Task: estimate the HSE06 with spin-orbit coupling where it matters, at 300 K result for Cu3VSe2S2 in Cmm2, No. 35.
Answer: HSE06 hole DOS mass 0.69 m_0 and n-type DOS effective mass m_d* at the HSE06 level 3.50 m_0

Q: What does DFT (r2SCAN) give for tetragonal urea (CH4ON2)?
A: The volume is 9.1 Å3/atom.
Experiment gives it a volume of 9.13 Å³/atom (123 K, diffraction).

Task: estimate the DFT (r2SCAN) result for ordered Hf0.5Zr0.5Fe2 in F-43m, No. 216.
Answer: magnetic moment 1.21 Bohr magnetons per atom

Task: estimate the DFT (r2SCAN) result for Y2ZrN3 in P-3m1.
Answer: magnetic moment 0.00 Bohr magnetons per atom

Q: What does r²SCAN+rVV10 give for pyrite-type magnesium ditelluride?
A: The ΔE_f is -0.72 eV/atom.

Q: What does HSEsol give for LiGaSi2Se6 in Cc, No. 9?
A: The magnetic moment is 0.00 Bohr magnetons per atom.

Q: What does DFT (r2SCAN) give for La2WN3 in Immm, No. 71?
A: The volume is 15.9 Å3/atom.

Task: estimate the DFT (r2SCAN) result for RuSi4P4 in P1, No. 1.
Answer: TDDFT absorption depth at 30.4 nm 93.0 nm, TDDFT absorption depth at 58.4 nm 24.8 nm, R(30.4 nm) from TDDFT 0.32 %, R(58.4 nm) from TDDFT 15.7 % and 1/e absorption depth at 30.4 nm normalised to that at 58.4 nm 3.7

Task: estimate the r²SCAN+U+rVV10 result for Rb3Mo2Br9 in P63/mmc, No. 194.
Answer: bulk elastic modulus 16 GPa

Q: What does DFT (r2SCAN) give for Ti4Ni2P3 in Amm2, No. 38?
A: The magnetic moment is 0.00 Bohr magnetons per atom.

Task: estimate the r²SCAN, from the Fermi surface result for Ti3Nb in Fm-3m.
Answer: mean free-carrier plasma frequency ω_pl 3.85 eV

Task: estimate the r²SCAN+D4 result for molybdenum dibromide dioxide in Cc, No. 9.
Answer: magnetic moment 0.00 Bohr magnetons per atom

Task: estimate the isotropic Eliashberg theory in r²SCAN result for Ho3N2Se in P-3m1, No. 164 (spin-orbit: if heavy).
Answer: isotropic Eliashberg T_c 0.0 K

Task: estimate the r²SCAN+U, with PBEsol+U's ε∞ result for Fe2GeO4 in Fd-3m.
Answer: frequency of the highest optical mode at the Γ point (LO–TO splitting included) 743 1/cm

Task: estimate the DFT (PBEsol) result for a (311)-oriented Cu3TiTe4 surface in P-43m, No. 215.
Answer: E_surf 0.55 J/m2

Q: What does strained cells' levels (r²SCAN, without spin-orbit coupling) give for CaMgGe2O6 in C2/c, No. 15?
A: The deformation potential constant for holes is 1.5 eV.

Q: What does r²SCAN+rVV10 give for a (112)-oriented LaCu2Sb2 surface in P4/nmm, No. 129?
A: The E_surf is 0.76 J/m2.

Task: estimate the DFT (r2SCAN) result for calcium arsenate fluoride in P63/m, No. 176.
Answer: ΔE_f -2.65 eV/atom

Q: What does hybrid DFT (HSE06) give for Tl2P2S6 in Immm, No. 71?
A: The calculated band gap is 2.63 eV.

Task: estimate the hybrid DFT (HSE06) result for Ca3Al2As4 in C2/c.
Answer: calculated direct gap E_g^dir 1.73 eV

Task: estimate the DFT (r2SCAN) result for a (106)-oriented Ta7Mo5 surface in P4/mmm, No. 123.
Answer: WF 4.72 eV

Q: What does DFT (r2SCAN) give for CoBe3 in I4/mmm, No. 139?
A: The ΔE_f is -0.22 eV/atom.

Q: What does DFT (r2SCAN) give for V6CoNi in Pm-3, No. 200?
A: The calculated density is 7.11 g/cc, the E_compound − E_competing phases is 3 meV per atom, the cohesive energy of the solid is 4.82 eV/atom and the total density of states (TDOS) at E_F is 0.98 per eV per atom.

Q: What does DFT (r2SCAN) give for a (11-23)-oriented Pd3S2 surface in R32, No. 155?
A: The E_surf is 0.74 J/m2.

Q: What does r²SCAN+rVV10 give for La4BiTe7 in P-42m, No. 111?
A: The calculated density is 7.18 g/cc, the E_compound − E_competing phases is 19 meV per atom, the cohesive energy of the solid is 4.67 eV/atom and the total density of states (TDOS) at E_F is 0.16 per eV per atom.

Task: estimate the r²SCAN+rVV10 result for Tl2Ag2GeTe4 in P2/c, No. 13.
Answer: shear modulus of elasticity 7 GPa and modulus of elasticity 20 GPa

Task: estimate the DFT (r2SCAN) result for the (100) surface of Sc2W3O12 in Pbcn.
Answer: E_vac − E_VBM 8.49 eV

Q: What does r²SCAN with independent particles and HSE06's gap, at long wavelengths give for BaSnGe3O9 in P-6c2, No. 188 (gap: HSE06, wavelength: 589, thickness: 500)?
A: The static refractive index in the independent-particle approximation is 1.699 and the zero-frequency birefringence at the independent-particle level is 0.003.

Q: What does r²SCANh give for La3Ga3Al2SnO14 in P321?
A: The magnetic moment is 0.00 Bohr magnetons per atom.

Task: estimate the r²SCAN+U result for Mg5O2(AsO4)2 in P-1.
Answer: magnetic moment 0.00 Bohr magnetons per atom

Task: estimate the r²SCAN with independent particles and HSE06's gap, at 589 nm result for ZrSnO4 in P2/c.
Answer: refractive-index anisotropy Δn at 589 nm (when below the direct energy gap) 0.063 and refractive index n at 589 nm (below the direct band gap) 2.04

Task: estimate the DFT (r2SCAN) result for ordered In0.5Al0.5N in Pna21, No. 33.
Answer: high-frequency dielectric constant ε_∞ (r2SCAN) 5.49